First-principles data

Ga2AlTe3 (C2/m) by PET-OMat-S+D3(BJ) (machine-learned potential) => atomic volume 30.0 Å³ per atom
Mg2Zn5S7 (R3m) by r2SCAN meta-GGA => atomic volume 20.4 Å³ per atom
BeCuGe2As4 (I-42m) by r2SCAN meta-GGA => atomic volume 20.5 Å³ per atom
Ba4LaNd3N4 (I4mm) by MACE-MPA-0 (machine-learned potential) => atomic volume 34.0 Å³ per atom
Al5P2AsSb2 (R3m), -3% (0001) biaxial strain by r2SCAN+SOC => atomic volume 23.3 Å³ per atom
TiV4AlC2 (P-6m2) by r2SCAN+SOC => atomic volume 12.1 Å³ per atom
Ti3NbPd2 (P4/mmm) by DFT (PBEsol) => atomic volume 15.7 Å³ per atom
ScAgAl (Amm2) by r2SCAN+SOC => atomic volume 18.8 Å³ per atom
lead hafnium oxide (R3m), -1.5% (0001) biaxial strain by DFT-LDA => atomic volume 13.5 Å³ per atom [experimental value: unstrained PbHfO3 (Pbam): volume = 14.10 Å³/atom (100 K, diffraction)]
L12 Pt3Ag (Pm-3m) by rVV10 => atomic volume 16.5 Å³ per atom [experimental value: volume = 14.83 Å³/atom (diffraction)]
Pb2PtSeS2 (C2/c) by MACE-MPA-0 (machine-learned potential) => atomic volume 24.5 Å³ per atom
La6BiS12 (R-3) by MACE-MPA-0 (machine-learned potential) => atomic volume 27.6 Å³ per atom
Cd4SSe3 (Cm) by r2SCAN meta-GGA => atomic volume 28.0 Å³ per atom
In4SOTe4 (Imm2) by r2SCAN meta-GGA => atomic volume 40.6 Å³ per atom
ZrSn2S2Se4 (P3m1), uniaxial strain ε = -2.4% along [0001] by MACE-MPA-0+D3(BJ) (machine-learned potential) => atomic volume 23.8 Å³ per atom
Ir2PtNi (Pmmm) by r2SCAN meta-GGA => atomic volume 13.7 Å³ per atom